First-principles data

With SCAN, we obtain for Ba(IO₃)₂·H₂O [C2/c, #15] a heat of formation of -1.17 eV atom⁻¹. Measurements on it find a formation enthalpy of -1337 kJ/mol for Ba(IO3)2(H2O) (monoclinic, 298 K).

Calculations on AsRb₃S₁₁Ta₂ [Cc, #9] with vdW-DF3-opt2 yield a heat of formation of -0.91 eV atom⁻¹.

With PBE0, we obtain for Ag₂KS₃Sb [P1̄, #2] a heat of formation of -0.54 eV atom⁻¹.

Calculations on Heusler GaMn₂V [Fm3̄m, #225] with PET-OMat (a learned potential that was trained on PBE), at its own relaxed structure and not DFT's yield a heat of formation of -0.23 eV atom⁻¹.

Calculations on AsK₃S₁₁Ta₂ [Cc, #9] with r2SCAN+rVV10 yield a heat of formation of -0.98 eV atom⁻¹.

With PET-OMat (a learned potential that was trained on PBE), at its own relaxed structure and not DFT's, we obtain for hexagonal B₂Nb a heat of formation of -0.69 eV atom⁻¹. Experimentally, B2Nb (P6/mmm) has a formation enthalpy of -180 kJ/mol, or -0.622 eV per atom (give or take 0.016, one of five measurements, from −0.60 to −0.85 eV, at 298 K).

Calculations on NiS₅Ta₂ [Cmcm, #63] with r²SCAN yield a heat of formation of -1.07 eV atom⁻¹.

Calculations on Mn5Si3-type Si₃Y₅ with r2SCAN0 yield a heat of formation of -0.81 eV atom⁻¹.